| crystal | symmetry | method | calculated direct band gap [eV] | experiment |
|---|---|---|---|---|
| AlN | #194 | LDA | 2.663 | AlN (F-43m): smallest direct gap = 5.93 eV (film, spectroscopic ellipsometry) |
| Hf2SnBaO6 | #25 | revPBE | 3.287 | - |